Computed values

When the (100) surface of monoclinic CuGaO4Sn2 [C2/m] (16.9 Å slab) is calculated with r2SCAN+D3(BJ)-ATM, the electron affinity χ is 3.4 eV.
We ran PBEsol on the Vac_Cl^{0} defect in cubic Cl6KV [F-43m] (calculated in a cell of 32 atoms) and found that its cell spin magnetic moment is 1 Bohr magnetons and its largest atomic spin magnetic moment is 0.359 Bohr magnetons.
We ran optB88-vdW on a neutral Al vacancy (site 1 of 3) in Ru6Al5P [Immm] (24-atom cell) and found that its density of states within about 0.4 eV of the Fermi energy is 0.726 states/eV per atom.
When trigonal Al6Cu3Ir [P3m1] is calculated with r2SCAN+SOC, the density of states within about 0.2 eV of the Fermi energy is 0.161 states/eV per atom.
When the V_N^{0} defect (site 3 of 3) in monoclinic AsGa6N3P2 [Pm] (calculated in a cell of 24 atoms) is calculated with N12, the density of states within about 0.4 eV of the Fermi energy is 0.145 states/eV per atom.
We ran PET-OMAD-S (machine-learned potential) on orthorhombic CuKNaS2 [Cmc21] and found that its Debye temperature derived from elastic moduli is 290.6 K.
We ran r²SCAN on orthorhombic MnPt4Zn3 [Pmmm] and found that its ρ is 14.92 g/cm^3, its average nearest-neighbor distance is 2.670 Å, its a-axis length is 3.506 Å, its length of lattice vector b is 4.053 Å, its lattice parameter c is 8.078 Å and its average distance from Pt to its 12 nearest neighbors is 2.738 Å.
When the (11-20) surface of rhombohedral ordered Cd0.5Hg0.5O [R-3m] (5.2 Å slab) is calculated with HSE06, the calculated Eg is 2.4 eV.
We ran rev-vdW-DF2 on an atomically thin sheet of rhombohedral AgCF3O3S [R-3] (2-layer stack) and found that its energy of cleavage is 0.1 J/m².
When rhombohedral Co3Cu3Pt [R3m] is calculated with vdW-DF2, the density of states within about 0.2 eV of the Fermi energy is 1.013 states/eV per atom, the spin polarization around the Fermi energy is -66.34 % and the largest atomic spin magnetic moment is 1.624 Bohr magnetons.
When monoclinic HfNTi [C2/m] is calculated with SevenNet-l3i5 (machine-learned potential) (remark: without LO-TO splitting), the top zone-centre optical mode is 433 cm-1.
When P substituting for Zn in ZnTe [F-43m] (1 in 16) is calculated with HSE06, the calculated widest band gap in the vicinity of the Fermi level is 1.421 eV, the calculated E_gap (HOMO-LUMO) is 0.000 eV, the cell spin magnetic moment is 1 Bohr magnetons and the largest atomic spin magnetic moment is 0.426 Bohr magnetons. As measured, undoped ZnTe (F-43m) has a band gap of 2.39 eV (2 K).